| formula | space group | system | method | remark | result | lab value |
|---|---|---|---|---|---|---|
| WTa3S6Se2 | No. 44 | neutral antisite selenium on the sulfur sublattice (next to 2 Ta and 1 W), 24-site supercell | optPBE-vdW | - | density of states within about 0.4 eV of the Fermi level 0.520 states/eV per atom | - |
| InPdTi6 | No. 200 | - | r²SCAN+SOC | - | density of states within about 0.4 eV of the Fermi level 1.188 states/eV per atom | - |
| Al3PtTi2 | No. 65 | neutral missing platinum atom, 36-site supercell | hybrid DFT (HSE06) | - | density of states within about 0.4 eV of the Fermi level 0.423 states/eV per atom | - |
| Ga5PtRh4 (110) | No. 123 | film thickness 8.3 Å | MACE-MPA-0 (machine-learned potential) | - | surface energy 1.0 J/m2 | - |
| Al2TaTi3C2 | No. 156 | boron substitutional on carbon (next to 6 Ti), x_B = 25% | rev-vdW-DF2 | - | density of states within about 0.4 eV of the Fermi level 0.481 states/eV per atom | - |
| Al2Bi2SrO7 | No. 155 | silicon substitutional on aluminum, on 1 of 8 sublattice sites | DFT (PBEsol) | doubtful | net spin moment of the cell 0.500 μB; largest spin moment on one atom 0.010 μB | - |
| MgNa4Si2Se6 | No. 5 | indium substitutional on silicon, on 1 of 4 sublattice sites | hybrid DFT (HSE06) | - | calculated widest gap near the Fermi level 2.188 eV; calculated gap between filled and empty levels 0.898 eV; net spin moment of the cell 1 μB; largest spin moment on one atom 0.113 μB | undoped MgNa4Si2Se6 (C2): band gap = 2.85 eV (UV-vis-NIR diffuse reflectance) |
| Al3Co2Ti3 | No. 189 | neutral antisite titanium on the aluminum sublattice, 24-site supercell | DFT (PBEsol) | - | density of states within about 0.4 eV of the Fermi level 0.808 states/eV per atom | - |